Calculated properties

boron monoarsenide (BAs) in P6_3/mmc, biaxially strained by +3% in the (0001) plane, cell otherwise fixed by DFT (LDA) => lowest q = 0 optical phonon frequency ν_opt (minus sign if imaginary) 23.82 1/cm
ferric telluride (Fe2Te3) in P-31c by DFT (PBEsol) => DOS within ~0.4 eV of EF 0.944 states/eV per atom, spin polarization around the Fermi energy -22.84 %, largest local magnetic moment (spin contribution) 2.055 Bohr magnetons
fcc elemental tantalum by DFT (PBE) => DOS within ~0.2 eV of EF 1.232 states/eV per atom, avg. Fermi velocity vF 5.499 10⁵ m/s
GeBi2Te4, sheet, +1.5% equibiaxial in-plane strain by revPBE (remark: doubtful) => ionization energy 4.61 eV
cubic aluminum monophosphide by DFT (LDA) (remark: without LO-TO splitting) => highest optical phonon frequency at Γ 439 1/cm; vs measured: zone-centre TO phonon 439 cm⁻¹ (sphalerite, 298 K)
ordered MgS0.5Te0.5 in P3m1, under biaxial strain of -2.4% in the (11-20) plane by PBEsol0 => computed energy gap 2.90 eV
Mg2Zn2S3Se in Amm2, under biaxial strain of -2% in the (100) plane by HSE06@PBE => computed lowest direct band-gap energy E_dir 3.241 eV
C14 TaFe2 by PET-OMat-S (machine-learned potential) => V/N 12.9 Å^3/atom
Al4Te2SeS in P31m by r2SCAN+D3(BJ) => directional harmonic mean hole mass ⟨1/mh*⟩⁻¹ 0.350 m_e
HfSnS4 in P2_1/m by hybrid DFT (HSE06) => computed lowest direct band-gap energy E_dir 1.250 eV
dolomite-type BaB2TiO6 by GW (G0W0@PBE) => computed energy gap 4.65 eV
NbW2MoS8 in Pmm2, under biaxial strain of +2% in the (010) plane by GFN1-xTB (tight binding) => DOS within ~0.4 eV of EF 0.340 states/eV per atom, strain energy Es 8.484 meV atom⁻¹, mean biaxial stress (tension positive) 3.683 GPa
TiMo6 in Fmmm, under biaxial strain of -1.6% in the (010) plane by DFT (PBEsol) => V/N 15.1 Å^3/atom
LuNbSe4 in P-6m2, -0.5% biaxial strain in the (0001) plane by PBE+D3(BJ) => DOS within ~0.2 eV of EF 1.042 states/eV per atom, strain energy Es 0.301 meV atom⁻¹, mean biaxial stress (tension positive) -0.632 GPa
FeCoO4, sheet, +3% biaxial strain in its plane by MACE-MPA-0 (machine-learned potential) => strain energy Es 14.21 meV atom⁻¹, mean in-plane stress (σxx + σyy)/2 (negative in compression) 3.009 N/m
BaSrZrHfO6 in Pmmm by DFT (PBE) (remark: doubtful: it includes the strain energy of another functional's geometry) => formation enthalpy -3.34 eV per atom
Ba2Mn2Sb2O in P6_3/mmc, under biaxial strain of +2% in the (0001) plane by DFT (PBEsol) => computed energy gap 0.00 eV; vs measured: unstrained Ba2Mn2Sb2O (P63/mmc): band gap 0.61 eV (single crystal, transport gap)
ZrS2 in Fm-3m by PET-MAD-S 1.6 (machine-learned potential) => V/N 20.3 Å^3/atom
ordered W0.5Mo0.5O3 in Amm2, +2.4% shear, axes [100] and [010] by HSE06@PBE => computed lowest direct band-gap energy E_dir 2.917 eV
Cd2Si2As3Cl3 in Cm by rev-vdW-DF2 => formation enthalpy -0.37 eV per atom
Nb3Mo2N5 in C2/m by DFT (PBE) => DOS within ~0.2 eV of EF 0.495 states/eV per atom
AlGa2N3 in P3m1 by HSE03 => computed energy gap 3.64 eV; vs measured: AlGa2N3 (alloy, P63mc): band gap 4.09 eV (film, photoluminescence peak)
aluminum orthotantalate (AlTaO4) in C2/m, under biaxial strain of -0.75% in the (001) plane by DFT (PBE) => cell length a 12.17 Å, unit cell dimension b 3.783 Å, unit-cell edge length c 6.540 Å, ρ 6.290 g/cm3, avg. NN distance rNN 1.873 Å, minimum distance from O to its nearest neighbors 1.822 Å; vs measured: AlTaO4 (C2/m): a = 12.135, b = 3.776, c = 6.449 Å (database entry for the structure in Z. Anorg. Allg. Chem. 596, on the paper's own axes); unstrained AlTaO4 (alumotantite, Pbcn): density 7.47 g/cm³
MgZnO2 in P3m1 by DFT (PBE) => lowest q = 0 optical phonon frequency ν_opt (minus sign if imaginary) 129.8 1/cm, direction-averaged optical dielectric constant 3.765